{"formula": "Hf2(CN2)N2", "sg": "P-3m1", "xc": "r2SCAN", "shear modulus [GPa]": 32, "Young's modulus [GPa]": 89}
{"formula": "Hg2CdTe3", "sg": "Cc", "xc": "r2SCAN+rVV10", "volume [Å³/atom]": 34.7}
{"formula": "Y2Pt3Ga5", "sg": "Cmc2_1", "xc": "r2SCAN", "net moment [μB/atom]": 0.00}
{"formula": "MnVSbO6", "sg": "Pbcn", "xc": "r2SCAN+U", "volume [Å³/atom]": 11.0, "observed": "volume 11.01 Å³/atom (diffraction)"}
{"formula": "KSr6", "sg": "R-3", "xc": "r2SCAN", "energy of formation [eV/atom]": 0.04}
{"formula": "CsPt2Bi2", "sg": "I4/mmm", "xc": "r2SCAN+rVV10", "plasma frequency along a [eV]": 5.31, "plasma frequency along b [eV]": 5.31, "plasma frequency along c [eV]": 1.15, "highest plasma frequency of any direction [eV]": 5.31}
{"formula": "platinum digermanide", "sg": "Fm-3m", "xc": "r2SCAN", "energy of formation [eV/atom]": -0.27}
{"formula": "ordered Ta1.5Nb0.5S3", "sg": "P6_322", "xc": "Boltzmann equation in the hybrid HSE06", "remark": "without scattering by spins, k-mesh untested", "ratio of the best direction's lattice thermal conductivity to the worst's at 300 K by the Boltzmann equation in HSE06": 2.54, "lattice thermal conductivity in its worst direction at 300 K by the Boltzmann equation in HSE06 [W/(m K)]": 16.46, "mean lattice thermal conductivity in HSE06 at 300 K [W/(m K)]": 33.4}
{"formula": "LiSc2Mg8", "sg": "C2/m", "xc": "r2SCAN", "net moment [μB/atom]": 0.00}
{"formula": "TlSn2Se3", "sg": "Immm", "case": "(1 0 5) facet", "xc": "r2SCAN+rVV10", "surface energy [J/m2]": 0.33}
{"formula": "Ba3Ga3Si", "sg": "Imm2", "xc": "r2SCAN", "bulk modulus [GPa]": 31}
{"formula": "Zr4RhSi", "sg": "P4/mcc", "xc": "r2SCAN", "net moment [μB/atom]": 0.00}
{"formula": "AgCd2AlSe4", "sg": "I-42m", "xc": "r2SCAN+rVV10", "energy of formation [eV/atom]": -0.72}
{"formula": "TaTc", "sg": "Pm-3m", "xc": "r2SCAN", "net moment [μB/atom]": 0.00}
{"formula": "Tb4IrAg", "sg": "F-43m", "case": "gap: HSE06", "xc": "an index that was given by hand", "remark": "with an index that was given by hand", "mask's difference in best focus between two pitches [nm]": 14.9, "thickness for an optical density of 3 at 193 nm [nm]": 96, "contrast of the mask's dense lines [%]": 95.7, "film's refractive index n at 193 nm": 0.94, "film's extinction coefficient k at 193 nm": 1.17}
{"formula": "thallium(III) selenide", "sg": "Cc", "xc": "r2SCAN", "net moment [μB/atom]": 0.00}
{"formula": "HgCd4Ga2Se8", "sg": "I-4m2", "case": "temperature: 600, bands: hse06, carriers: electrons, doping: 19", "xc": "strained cells' levels (r2SCAN, without spin-orbit coupling)", "electrons' deformation potential [eV]": 4.5}
{"formula": "Sr2Ir2CuSi3", "sg": "Amm2", "xc": "r2SCAN", "energy of formation [eV/atom]": -0.72}
{"formula": "Hf3SnO8", "sg": "P2", "xc": "r2SCANh", "volume [Å³/atom]": 12.1}
{"formula": "ordered TiIn0.8Al0.2", "sg": "P4/mmm", "case": "(1 1 0) facet", "xc": "r2SCAN", "work function [eV]": 4.03}
{"formula": "Al2(CN2)3", "sg": "R-3c", "xc": "Boltzmann equation in r2SCAN", "share of the lattice thermal conductivity that is tunnelling between modes at 300 K by the Boltzmann equation in r2SCAN [%]": 4.76, "ratio of the best direction's lattice thermal conductivity to the worst's at 300 K by the Boltzmann equation in r2SCAN": 1.50, "lattice thermal conductivity in its worst direction at 300 K by the Boltzmann equation in r2SCAN [W/(m K)]": 12.59, "mean width of the phonons, as a share of their frequency, at 300 K by the Boltzmann equation in r2SCAN [%]": 1.11, "mean lattice thermal conductivity in r2SCAN at 300 K [W/(m K)]": 14.7}
{"formula": "Y6Ir2O", "sg": "C2/m", "xc": "r2SCAN, with independent particles", "film's extinction coefficient k at 365 nm": 2.17, "film's refractive index n at 365 nm": 2.23}
{"formula": "NiV11O18", "sg": "P1", "xc": "r2SCAN+U", "remark": "the magnetic order is undecided", "net moment [μB/atom]": 0.63}
{"formula": "Sn4SbTe3", "sg": "I4/mmm", "xc": "optB86b-vdW", "density [g/cm³]": 6.52, "energy above competing phases [meV/atom]": 25, "states at Fermi level [per eV per atom]": 0.47}
{"formula": "Ag2HgSiTe2Se2", "sg": "C2", "xc": "HSEsol", "volume [Å³/atom]": 27.5}
{"formula": "SrLaFeRuO6", "sg": "Pc", "case": "(1 1 -3) facet", "xc": "r2SCAN", "surface energy [J/m2]": 1.31}
{"formula": "LiPtGe", "sg": "Pnma", "xc": "r2SCAN+rVV10", "net moment [μB/atom]": 0.00}
{"formula": "La3BiO6", "sg": "Ibca", "xc": "HSE06", "net moment [μB/atom]": 0.00}
{"formula": "Gd2S3-type scandium oxide", "case": "(1 0 0) facet", "xc": "r2SCAN", "ionization energy [eV]": 6.90}
{"formula": "chalcopyrite MgSnAs2", "case": "temperature: 300, doping: 20", "xc": "r2SCAN's bands with HSE06's correction to the gap (with spin-orbit coupling)", "computed band gap with spin-orbit coupling, negative for an overlap [eV]": 1.08}
{"formula": "Y3Ag3Al8", "sg": "Immm", "xc": "r2SCAN", "net moment [μB/atom]": 0.00}
{"formula": "Ca2VN3", "sg": "C2/c", "case": "temperature: 300, mass of: Ca, mass: 138.9", "xc": "Boltzmann equation in the hybrid HSE06, with Ca's mass set to 138.9", "share of the lattice thermal conductivity that is tunnelling between modes at 300 K by the Boltzmann equation in HSE06, with one element's mass changed [%]": 16.16, "share of the heat-carrying phonons' scattering that is by four-phonon collisions at 300 K by the Boltzmann equation in HSE06, with one element's mass changed [%]": 7.9, "free path beyond which half of the heat is carried at 300 K by the Boltzmann equation in HSE06, with one element's mass changed [nm]": 18.2, "lattice thermal conductivity along a at 300 K by the Boltzmann equation in HSE06, with one element's mass changed [W/(m K)]": 2.60, "lattice thermal conductivity along b at 300 K by the Boltzmann equation in HSE06, with one element's mass changed [W/(m K)]": 2.20, "lattice thermal conductivity along c at 300 K by the Boltzmann equation in HSE06, with one element's mass changed [W/(m K)]": 2.36}